Benchmark for LiMg4V3O12 (I-42d)

Volume. Calculations give 11.08 Å³/atom with HSE and 11.08 Å³/atom with r²SCAN. Experiment gives 11.17 Å³/atom (diffraction).